First-principles data

tetragonal BeGa2S4 in I-4; G0W0 from r²SCAN; calculated excess of the least direct gap over the band gap by G0W0, before the exciton: 0.00 eV
cubic LiPbH3 in Pm-3m; r2SCAN; density: 6.67 g/cm³; energy above competing phases: 354 meV/atom; cohesive energy: 2.11 eV/atom
tetragonal Cs2LiAuF6 in P4/mmm; r2SCAN; volume: 17.2 Å³/atom
cubic GdMn2H6 in F-43m; r2SCAN; bulk modulus: 93 GPa
monoclinic BaSrHg2O4 in C2/m; HSEsol; calculated band gap: 3.91 eV
monoclinic Pb2GaNbO6 in Cm; r²SCAN+rVV10; volume: 13.0 Å³/atom
cubic V3AlN in Pm-3m; r2SCAN; bulk modulus: 168 GPa
hexagonal BiTeF in P63mc; r²SCAN with spin-orbit coupling; spin splitting at the valence edge in r2SCAN: 240 meV; spin splitting at the conduction edge in r2SCAN: 775 meV; valley splitting of the valence edge in r2SCAN: 0.000 meV
tetragonal LiAgGa2S4 in I-4; PBE; density: 3.72 g/cm³; energy above competing phases: -2 meV/atom; cohesive energy: 3.48 eV/atom
PbFeF7 in C2/c; r²SCAN+U; volume: 13.5 Å³/atom
CsW2O6 in Fd-3m; PBEsol; formation energy: -2.23 eV/atom
tetragonal Cs2MnBr5 in P4/mmm; r²SCAN+U; density: 3.84 g/cm³; energy above competing phases: 27 meV/atom
tetragonal CdAl2S4 in P-42c; r2SCAN; formation energy: -1.13 eV/atom
cubic LuAu2Cd in Fm-3m; r2SCAN; bulk modulus: 107 GPa
tetragonal VMoSi4 in P4/mmm; r2SCAN; bulk modulus: 203 GPa
monoclinic CdMoO3(SeO3) in P21; r²SCAN+rVV10; volume: 13.5 Å³/atom
rhombohedral ScSbO3 in R-3; r²SCAN+D4; density: 4.41 g/cm³; energy above competing phases: 44 meV/atom
monoclinic Fe2O3 in C2; r2SCAN; formation energy: -1.65 eV/atom [experiment: Fe2O3 (haematite, R-3c): formation enthalpy -824.2 kJ/mol, or -1.708 eV/atom (298.15 K)]
tetragonal Pt2MnGa; r2SCAN; density: 14.60 g/cm³; cohesive energy: 5.06 eV/atom; states at Fermi level: 0.28 per eV per atom
hexagonal CaAgP in P63/mmc; HSE06; volume: 21.0 Å³/atom [experiment: CaAgP (P-62m): volume 19.93 Å³/atom (diffraction)]
hexagonal YMn4Ni8 in P6/mmm; r2SCAN; density: 7.73 g/cm³; energy above competing phases: 63 meV/atom; cohesive energy: 4.41 eV/atom; states at Fermi level: 0.68 per eV per atom
orthorhombic Ta2O5 in Pmmn; r2SCAN; shear modulus: 61 GPa; Young's modulus: 168 GPa [experiment: Ta2O5 (phase not stated): shear modulus 58 GPa (effective C44 of textured sputtered film, surface acoustic waves), Young's modulus 140 GPa (deposited film)]
tetragonal EuCrO2 in P4/mmm; HSE06; largest atomic moment: 6.75 μB; magnetisation: 0.00 T; lead of parallel spins over the best other order: -151 meV per magnetic atom
orthorhombic Rb2MoS3 in Cmcm; r²SCAN+rVV10; density: 3.59 g/cm³; energy above competing phases: 84 meV/atom; cohesive energy: 3.90 eV/atom